crystal & symmetry & case & method & remark & result & expt. \\
\hline
AlAs$_3$Ga$_3$N & Cm & - & DFT (PBEsol) & - & density of states within about 0.2 eV of the Fermi energy 0.065 states/eV per atom & - \\
ordered BeHgS$_{0.5}$Te$_{1.5}$ & Pmm2 & (001) plane strained biaxially by -3% & r²SCAN0 & - & calculated lowest direct band-gap energy E$_{dir}$ 1.769 eV & - \\
AgBiF$_2$Se & Cmcm & - & DFT (PBEsol) & - & directional harmonic mean hole mass ⟨1/m$_h$*⟩⁻¹ 0.458 m0; highest Γ-point phonon frequency of the simulation cell 366.2 cm-1 & - \\
Al2NP & P3m1 & +0.5% biaxial strain in the (0001) plane & r2SCAN meta-GGA & - & lowest zone-centre optic mode frequency (negative when imaginary) 89.34 cm-1 & - \\
InNdOSe$_2$ & P4/nmm & - & DFT (PBEsol) & - & density of states within about 0.2 eV of the Fermi energy 1.308 states/eV per atom; spin polarisation near the Fermi level 90.53 %; highest spin magnetic moment among all atomic sites 2.834 μ_B & - \\
CsO$_3$Ta & Pm$\bar{3}$m & - & r2SCAN meta-GGA & - & cell volume per atom 13.9 Å^3/atom & - \\
CaLaRh$_2$ & Fm$\bar{3}$m & - & optB88-vdW & - & cell volume per atom 21.5 Å^3/atom & - \\
HgSeSn & Cmme & - & SCAN+rVV10 & - & formation energy -0.24 eV per atom & - \\
Ag$_2$Cl$_6$Ti & R$\bar{3}$ & - & AM05 & doubtful & directional harmonic mean hole mass ⟨1/m$_h$*⟩⁻¹ 1.924 m0 & - \\
N & P6$_3$/mmc & at p = 1 GPa & DD-PBE0 & - & calculated energy gap 13.68 eV & N2 (Pa-3): optical gap = 8.5 eV (film, 6 K, VUV absorption) \\
BiGa$_2$Sr & P4/mmm & lattice fixed to that of SrSn$_2$Bi & HSE06 hybrid DFT & without LO-TO splitting & highest phonon wavenumber at q = 0 (without LO–TO splitting) 123 cm-1 & - \\
RuW3CN3 & P-6m2 & - & HSE12 & - & calculated energy gap 0.00 eV & - \\
LiTe$_2$V & P6$_3$/mmc & (0001) plane strained biaxially by +1% & DFT (PBEsol) & - & E(ε) − E(0) 1.450 meV atom⁻¹; mean in-plane stress σ$_∥$ (positive = tensile) 1.149 GPa & - \\
Ni$_4$ZnZr & F$\bar{4}$3m & - & MACE-MPA-0 (machine-learned potential) & - & cell volume per atom 13.1 Å^3/atom & - \\
ScZrSi2As2 & P4mm & - & DFT-LDA & - & density of states within about 0.4 eV of the Fermi energy 0.529 states/eV per atom & - \\
CuIr$_3$ & Cmmm & - & r²SCAN+rVV10 & - & calculated energy gap 0.00 eV & - \\
Cu$_3$SSe$_3$V & R3m & - & PET-OMAD-S+D3(BJ) (machine-learned potential) & - & cell volume per atom 19.1 Å^3/atom & - \\
CoLaP & I4$_1$md & (001) plane strained biaxially by -1.6% & HSE06 hybrid DFT & - & density of states within about 0.2 eV of the Fermi energy 0.462 states/eV per atom; E(ε) − E(0) 6.425 meV atom⁻¹; mean in-plane stress σ$_∥$ (positive = tensile) -2.916 GPa & - \\
Sc2InN & C2/m & - & HISS & - & density of states within about 0.4 eV of the Fermi energy 0.373 states/eV per atom & - \\
Al$_2$MoTi$_3$ & P$\bar{3}$m1 & - & r2SCAN meta-GGA & - & cell volume per atom 15.9 Å^3/atom & - \\
As$_4$OS$_3$ & P1 & - & rVV10 & without LO-TO splitting & highest phonon wavenumber at q = 0 (without LO–TO splitting) 470 cm-1 & - \\
Au$_2$SnZn & Pm & - & SevenNet-l3i5 (machine-learned potential) & doubtful: it relaxed to a cell whose proportions differ from the given one's by over 8% & modulus of rigidity (Hill average) 8.96 GPa; VRH-averaged elastic modulus E 25.84 GPa; polycrystalline Poisson's ratio ν (Hill average) 0.441; longitudinal sound velocity v$_l$ (polycrystalline) 2.708 km s⁻¹; shear sound speed (polycrystalline) 0.880 km s⁻¹; elastic Debye temperature θ$_D$ 108.6 K & - \\
BaAg2NbS4 & I222 & - & MACE-MPA-0 (machine-learned potential) & doubtful: it relaxed to a cell whose proportions differ from the given one's by over 8% & formation energy -0.88 eV per atom & - \\
AuGaS$_2$ & I$\bar{4}$2d & - & r2SCAN meta-GGA & - & D$_{calc}$ 6.493 g/cm^3; average nearest-neighbor distance 2.348 Å; cell parameter a 5.652 Å; c 10.59 Å; average nearest-neighbor distance at the 4-coordinate Au site 2.508 Å & - \\